Computed values

rVV10 run on C5H9NSe3S (P1) finished: E_f = 0.02 eV atom⁻¹
r2SCAN run on Bi2Nb6Zn (P-62m) finished: incompressibility = 137 GPa
PBEsol run on Cd2Pb3S5 (I4/mmm) finished: E_f = -0.53 eV atom⁻¹
r2SCAN+D3(BJ) run on SSe3SnZr (Cm), (100) plane strained biaxially by -0.8% finished: theoretical bandgap energy = 0.00 eV
PBEsol run on Sc8AsP3Sb4 (I4/mmm) finished: E_f = -1.13 eV atom⁻¹
r2SCAN run on SbTeU (P4/nmm) finished: net spin moment = 0.93 μB per atom [experiment: saturation moment per atom 0.6433 μB (2 K, vibrating-sample magnetometry)]
AM05 run on AuPdSb2Yb2 (P-4m2) finished: electronic density of states near the Fermi level (within about 0.2 eV) = 0.463 states/eV per atom
r2SCAN+rVV10 run on C5Cl3MnO5Sn (P21/c), (001) plane strained biaxially by -1% finished: conduction-band effective mass = 1.84 m0